crystal & space group & functional & remark & result & measured \\
\hline
CsLaTe4 & #125 & r2SCAN+rVV10 & - & theoretical density 5.53 g/cm3; E_hull (compound itself excluded from the hull) -3 meV/atom; crystal binding energy relative to isolated atoms 3.72 eV/atom & - \\
ReCl6 & Fm-3m & DFT-r2SCAN & - & ΔHf -0.7 eV/atom & - \\
CdMoBr6 & #5 & r2SCAN+rVV10 & - & theoretical density 4.81 g/cm3; E_hull (compound itself excluded from the hull) 18 meV/atom; crystal binding energy relative to isolated atoms 2.81 eV/atom & - \\
AgTi3Te6 & #162 & r2SCAN+rVV10 & - & theoretical density 6.32 g/cm3; E_hull (compound itself excluded from the hull) 40 meV/atom; crystal binding energy relative to isolated atoms 4.00 eV/atom; total DOS at the Fermi energy 0.46 per eV per atom & - \\
KLiCd3O4 & #8 & DFT-r2SCAN & - & magnetic moment 0.0 μ_B/atom & - \\
ZnSc2S4 thiospinel & - & B3LYP & - & computed energy gap 2.0 eV & band gap 2.07 eV (powder, diffuse reflectance) \\
Mn4NiRh2Pd & #123 & DFT-r2SCAN & - & ΔHf -0.4 eV/atom & - \\
HoScS3 & #155 & r2SCAN+rVV10 & - & theoretical density 4.45 g/cm3; E_hull (compound itself excluded from the hull) 46 meV/atom & - \\
La2ThSnS6 & #11 & r2SCAN+rVV10 & - & ΔHf -2.0 eV/atom & - \\
Cr2CoIr2B4 & #65 & DFT-r2SCAN & - & ΔHf -0.2 eV/atom & - \\
Eu2RhPd & #38 & DFT-PBE & - & ΔHf -0.5 eV/atom & - \\
CdMnO3 & #148 & DFT-PBE & - & V/N 12 Å^3/atom & - \\
Gd2CuO4 & #14 & DFT-r2SCAN & - & theoretical density 8.12 g/cm3; E_hull (compound itself excluded from the hull) 148 meV/atom; crystal binding energy relative to isolated atoms 6.06 eV/atom & - \\
Ba2LaAl2NbO9 & #164 & DFT-r2SCAN & - & ΔHf -3.3 eV/atom & - \\
HfZr3O8 & I-42m & DFT-r2SCAN & - & V/N 11 Å^3/atom & - \\
Li2BaSi6O14 & #3 & DFT-r2SCAN & - & magnetic moment 0.0 μ_B/atom & - \\
CoFe5O8 & #12 & r2SCAN+U & - & magnetic moment 0.5 μ_B/atom & - \\
RbMnBr3 & #194 & r2SCAN+U+rVV10 & - & ΔHf -1.6 eV/atom & - \\
NaAgHgO2 & #107 & r2SCAN+rVV10 & - & magnetic moment 0.0 μ_B/atom & - \\
PbMn2O4 & #11 & r2SCAN+U+rVV10 & - & ΔHf -1.7 eV/atom & - \\
Hf8Fe11Co4Zn & #25 & DFT-r2SCAN & - & theoretical density 11.23 g/cm3; E_hull (compound itself excluded from the hull) 44 meV/atom; crystal binding energy relative to isolated atoms 5.35 eV/atom; total DOS at the Fermi energy 0.58 per eV per atom & - \\
LiLa2Mg & #225 & DFT-r2SCAN & the magnetic order is undecided & magnetic moment 0.2 μ_B/atom & - \\
BaCO3·H2O & #11 & r2SCAN+rVV10 & - & computed energy gap 4.9 eV & - \\
TiFeB4 & #191 & DFT-r2SCAN & - & magnetic moment 0.3 μ_B/atom & - \\